Calculated properties

Within DFT-PBEsol, Rh2RuAl4 (R3m) (+1% (0001) biaxial strain) is found to have a volume of 14.6 Å³/atom.
Within DFT-PBEsol, IrSn2 (Fm-3m) (+0.75% biaxial strain in the (110) plane) is found to have a density of states within about 0.2 eV of the Fermi level of 0.433 states/eV per atom, a mean Fermi velocity of 7.517 10⁵ m/s, an energy relative to the unstrained cell of 0.691 meV/atom and a mean in-plane stress, positive in tension of 1.034 GPa.
YGaSe3 (Pnma) was studied in DFT-r2SCAN, where its formation energy equals -1.30 eV/atom.
Within DFT-r2SCAN, Co3Zn4 (R-3m) (at the lattice parameters of Ir3Zn4) is found to have a mean distance to the nearest neighbour of 2.530 Å and a mean distance from the Co site to its first shell of neighbours of 2.688 Å.
C10H8 (P21/c) was studied in TASK, where its calculated smallest direct gap equals 3.824 eV. Experimentally, C10H8 (P21/c) has a band gap of 5.0 eV (lower end of the quoted range of measured gaps).
BaLi2Ga (R-3m) was studied in DFT-PBEsol, where its formation energy equals -0.16 eV/atom.
Within DFT-r2SCAN, Sr2MnReO6 (Fm-3m) (remark: doubtful) is found to have a lattice constant a of 7.915 Å, a density of 6.864 g/cm³ and a mean distance to the nearest neighbour of 2.122 Å.
Rh6CoNiAl8 (I4/mmm) (+3% (001) biaxial strain) was studied in DFT-r2SCAN, where its density of states within about 0.4 eV of the Fermi level equals 0.374 states/eV per atom, its energy relative to the unstrained cell equals 25.64 meV/atom and its mean in-plane stress, positive in tension equals 10.40 GPa.
Within DFT-PBEsol, Ti6Fe5Al (Immm) is found to have a density of 6.359 g/cm³, a mean distance to the nearest neighbour of 2.524 Å, a lattice constant a of 4.167 Å, a lattice constant b of 5.955 Å, a lattice constant c of 12.49 Å and a mean distance from the Fe site to its first shell of neighbours of 2.642 Å.
MgWN2 (P63/mmc) was studied in PET-OMat-S (machine-learned potential), where its bulk modulus equals 258 GPa.
HfPd6Ag (Amm2) was studied in BEEF-vdW, where its density of states within about 0.4 eV of the Fermi level equals 0.765 states/eV per atom.
Ru2NiAl (Fm-3m) (+1% (001) biaxial strain) was studied in revTPSS, where its density of states within about 0.2 eV of the Fermi level equals 1.141 states/eV per atom and its mean Fermi velocity equals 2.702 10⁵ m/s.